Calculated properties

[PBE0 with 5% exact exchange] ordered GeSe0.75S0.25 (Pmn21), share: 5: PBE0 band gap with 5% exact exchange = 0.97 eV; vs expt.: GeSe0.75S0.25 (alloy, Pnma): band gap 1.27 eV (nanostructure, diffuse reflectance)
[r²SCAN+rVV10] CuGaGeS4 (I-4): magnetization M = 0.00 μB per atom
[the study of a defect (r²SCAN, against HSE06's band edges)] BaMgO2 (P3121), interstitial Mg: defect formation energy (DFE) with EF at the center of the band gap, under defect-favoring growth conditions = -0.48 eV, formation energy of the interstitial with the Fermi level at midgap, referenced to the pure element = -0.97 eV
[r²SCAN+rVV10] Zn2As2O7 (C2/m), (110) surface plane: IP = 7.90 eV